Computed values

LDA on rescaled PBEsol geometries predicts that the Al (100) surface in Fm-3m (unreconstructed surface) (remark: not checked against measurements) has a workfunction of 4.4 eV. Measurements on it find a work function of 4.2 eV (single crystal, (100) face, photoelectric). HSE06+rVV10 on r2SCAN+rVV10 geometries gives one Ag atom on a perfect, vacancy-free 1T-TiS<sub>2</sub> ML sheet (freestanding) (remark: the same calculation in r2SCAN+rVV10 missed its lab check) an E<sub>b</sub> at the lowest-energy site, relative to the free atom (positive = bound) of 1.88 eV and an energy at the top of the pass-through barrier, relative to the atom far from the sheet of 0.98 eV. rev-vdW-DF2 gives CH<sub>3</sub>C(O)CHC(O)O on the (111) surface of copper a q<sub>Bader</sub>(ads) of -1.15 e, a ΔΦ (after minus before adsorption) at one adsorbate per 0.9 nm² of -0.20 eV and an upper end of the adsorbate's harmonic vibrational spectrum of 3069 cm⁻¹. ωB97M-V//ωB97X-D3(BJ) predicts that the gas-phase dissociation InCl2(SMe)⁻ → InCl(SMe)⁻ + Cl (remark: not checked against measurements) has an energy of dissociation at 0 K of 2.96 eV. RPBE//rev-vdW-DF2 predicts that CH<sub>2</sub>NC(ads) → CHNC(ads) + H(ads) on the Ni(111) surface (remark: not checked against measurements) has an energy of reaction with all species adsorbed separately of 0.62 eV. r2SCAN on HSE06 geometries predicts that a C atom occupying an O lattice site in hexagonal La<sub>2</sub>O<sub>3</sub> in P-3m1 (charge -1, spin 1/2, on the O site with 6 La at a mean 2.73 Å, about D3d symmetry, nucleus: C with 6 La at 2.73 to 2.74 Å, part of the defect and with the most spin) has a net spin within the atom's Voronoi cell of 0.793 electrons. LAK ΔSCF on r2SCAN geometries gives a Zn atom (with a share of the trapped electrons; neighbours O at 1.93, 2.02 and 2.13 Å; nearest metal Ga at 2.35 Å; 3.72 Å from the defect) at interstitial H (charge -1; as a hydroxyl; nearest metals Ga at 2.4 Å, Zn at 2.4 Å, Ga at 2.7 Å, Ga at 2.9 Å and Ga at 2.9 Å) in a-GaZnO (Ga:Zn = 2:1) (remark: not checked against measurements; a learned potential made the glass; metals trap two of the electrons, and in HSE06 such forms are almost never as stable as charge +1; includes a lasting rearrangement of the glass; without the cell's charged background, about 0.2 eV higher per unit of positive charge) a ΔBE(Zn 2p) relative to the Zn mean in the defect-free film of -0.18 eV. DFT (LDA) predicts that Hf<sub>0.5</sub>Zr<sub>0.5</sub>O<sub>2</sub>:Yb (Pca2₁, 6.25% cation-site substitution, 1.56% of O sites vacant for charge balance) (no applied stress, Hf<sub>15</sub>Zr<sub>15</sub>Yb<sub>2</sub>O<sub>63</sub> quasirandom supercell (one configuration), homogeneous reversal via polar-spacer layer interchange) (remark: the same calculation in r2SCAN+rVV10 missed its lab check; real films switch at far lower fields) has an intrinsic coercive field for forward switching, from the steepest slope of the energy path of 9.5 MV/cm and a backward-switching intrinsic E<sub>c</sub>, from the steepest gradient of the energy–polarization path of 8.9 MV/cm. PBEsol on r2SCAN+rVV10 geometries gives a freestanding anatase (I41/amd) TiO<sub>2</sub> (001) slab with 5 cation layers (without adsorbed species) (remark: not checked against measurements) a surface energy γ (mean of both faces) of 1.1 J m-2 and an abs. face-to-face vacuum-level offset of 0.00 eV. PBE0-D3(BJ)//ωB97X-D3(BJ) gives the gas-phase dissociative ionization e⁻ + APTES → CH3CH2OSi(O)(OCH2CH3)CH2CH2CH2NH2 + C2H5⁺ + 2 e⁻ (parent molecule: (3-aminopropyl)triethoxysilane) (remark: not checked against measurements) a thermochemical threshold at 0 K of 11.82 eV. r2SCAN+rVV10 predicts that wurtzite AlN with Y on 33.3% of the cation sites (stress-free, one quasi-random Al32Y16N48 cell) has an ε<sub>11</sub>^S (static, ⊥ c) of 10.38 and a static dielectric constant parallel to c at constant strain, ε<sub>∥</sub>^S of 13.79. CCSD(T)//ωB97X-D3(BJ) predicts that the reaction RhF(NH<sub>2</sub>)(g) → Rh(NH<sub>2</sub>)(g) + F(g) (remark: not checked against measurements; a ground state's spin is unsure) has a 0 K bond dissociation energy of 4.27 eV. LAK + Boltzmann transport with a constant mean free path predicts that ZrRhGe in Pnma (relaxed using the r2SCAN functional, b the shortest axis and c the longest) (remark: the same calculation in r2SCAN missed its lab check) has an effective carrier density derived from the magnitude of the averaged Hall coefficient at 295 K of 9.53 ×10²² cm⁻³ and a carrier Hall mobility normalised to a mean free path of 1 nm at 295 K of 0.382 cm² V⁻¹ s⁻¹. rev-vdW-DF2//r2SCAN+rVV10 gives (1-ethyl-1,4-cyclohexadiene)(ethylbenzene)ruthenium adsorbed on a full inhibitor layer of aniline (bound by aniline → C6H6N* + ½ H2; 1.9 per nm²) on bare Ru(0001) surface (lateral cell area: 1.57 nm²) (remark: not checked against measurements) a ΔE<sub>ads</sub> for the molecularly adsorbed state (negative = stable) of -0.94 eV. ωB97M-V/C-PCM//B3LYP-D4 gives the aqueous cleavage of the Ge-Si bond of Ge(SiH3)(OH)2-SiH3 (a cluster model of SiGe) by HF with acetic acid (3 further explicit waters, etchant at 1 mol/L, its parts already together, an alternative to the lowest path found, associative path) (remark: this method missed its lab check; rough, as a constrained structure stands in for a saddle; ωB97M-V's barriers for Ge and SiGe are far above those from measured etch rates) a ΔG‡ at 25 °C (maximum rise in G from the reactants or any prior minimum) of 155.5 kJ mol⁻¹. DFT (r2SCAN) predicts that the Σ51 (1 1 10)[1-10] symmetric tilt grain boundary in bcc Nb (remark: this method missed its lab check) has a grain-boundary energy γ<sub>GB</sub> of 0.807 J m-2 and an excess volume per area, ΔV/A of 0.05 Å. LAK + Landauer transport predicts that Cu occupying the Ru sublattice at the Σ9 (221)[1-10] symmetric tilt boundary of CsCl-structured RuAl (solute coverage 3.75 atoms/nm²) (remark: the same calculation in r2SCAN missed its lab check on pure metals' clean boundaries; may not be converged) has an impurity-induced excess boundary resistance (resistance × area) of 0.567 fΩ m², an ASR (area-specific resistance) of 1.47 fΩ m², an average reflection probability R of 66.9 % and a ballistic Landauer conductance per unit area of 0.4559 ×10¹⁵ S/m². r2SCAN+rVV10 predicts that a Cl atom (in Cl3Zr; bonded to Zr; one of 3 alike) of reacted ZrCl4 (split into Cl3FZr (with F from the slab, on F) and Cl (on Si)) on F–Si(100)(2×1) with one Si–F bond per dimer atom (surface coverage 0.85 nm⁻²) (remark: other products may be lower) has a bond length d(Cl-Zr) of 2.33 Å and a perpendicular height above the outermost heavy atom of the adsorbate-free substrate of 2.6 Å. HSE06 on r2SCAN+rVV10 geometries predicts that a 4-layer stack of BN in Ab Ba Ac Ca stacking (site letters run upward through the stack, cations lowercase and anions uppercase) (remark: not checked against measurements) has an E<sub>VBM</sub> relative to the top-surface vacuum level, at k = Γ + 0.95(K − Γ) of -6.508 eV, a layer 1 character of the valence-band maximum (bottom layer = 1) of 61 %, a layer 2 character of the valence-band maximum (bottom layer = 1) of 38 %, a layer 3 character of the valence-band maximum (bottom layer = 1) of 1 %, a layer 4 character of the valence-band maximum (bottom layer = 1) of 0.00 % and an energy of the conduction band bottom at M with the top-side vacuum level set to zero of -0.969 eV. DD-PBE0 predicts that a substitutional nitrogen impurity (N_O) in amorphous In-Ga-Zn-O of composition In:Ga:Zn = 4:1:1 (where the host O had one 1.98 Å bond to Ga and three bonds to In of 2.11, 2.23 and 2.43 Å) (remark: a learned potential made the glass; not checked against measurements, and a related check on crystals missed; one site in one model) has a (+/-) thermodynamic transition level below the conduction band edge of 0.95 eV and a (+/-) thermodynamic transition level above the valence band edge of 2.17 eV. rev-vdW-DF2 gives the surface step AlH<sub>2</sub>(N(CH<sub>3</sub>)<sub>2</sub>)* → AlH<sub>2</sub>* + N(CH<sub>3</sub>)<sub>2</sub>* on the Al/Sc-terminated Al<sub>3</sub>Sc(111) surface (remark: this method puts whole depositions too far uphill) an energy of reaction with all species adsorbed separately of 0.28 eV. HSE06 (relaxed in HSE06) predicts that F on O's site in amorphous In-Ga-Zn oxide (In:Ga:Zn = 2:1:1) (at an O site originally bonded to In at 2.02 Å, In at 2.06 Å, In at 2.12 Å) (remark: a learned potential made the glass; not checked against measurements; one site in one model; the ion has left its site, so it's more like an interstitial near a neutral vacancy) has a (+/-) thermodynamic transition level below the conduction band edge of -0.59 eV. transition-state theory on HSE06-D3(BJ)//r2SCAN+rVV10 (no better than guessing on published processes) predicts that the initial uptake of tetrakis(dimethylamido)hafnium after the inhibitor butanethiol (100 Pa; a layer with a one-molecule gap in each cell wherever it stays) on wurtzite CoO(0001) with 5.7 bridging OH per nm² (a model of cobalt's native oxide) versus amorphous HfO2 with 6.7 OH per nm² (p<sub>precursor</sub> = 10 Pa) (remark: r2SCAN+rVV10 missed its lab check on sticking probabilities; first steps on ideal surfaces, not a film's selectivity; one patch of a glass that a learned potential made; this approach missed its lab check on selectivity; uptake on HfO2 is rough; uptake on oxidised Co may be too low) has a log10(rate on oxidised Co / rate on HfO<sub>2</sub>) at 150 °C of -48.2 and a log10(rate on oxidised Co / rate on HfO<sub>2</sub>) at 250 °C of -40.6. r2SCAN+rVV10 predicts that a slab model of the orthorhombic Pca21 ZrO<sub>2</sub> (001) surface (free-standing, 6 cation layers) (27 Å² surface cell, each face with 1 O replaced at 2 F per O, polar along [001], faces identified by polarization as cut) (remark: not checked against measurements; the film left that phase as it relaxed, and what it became depends on the search) has an excess stress per surface in the direction of the 5.06 Å cell edge (positive values tensile) of -1.54 N/m, a half the slab's total excess 2D stress perpendicular to the 5.06 Å lattice vector (tensile positive) of 2.12 N/m and a per-face excess shear stress magnitude along the 5.06 Å cell vector of 0.76 N/m.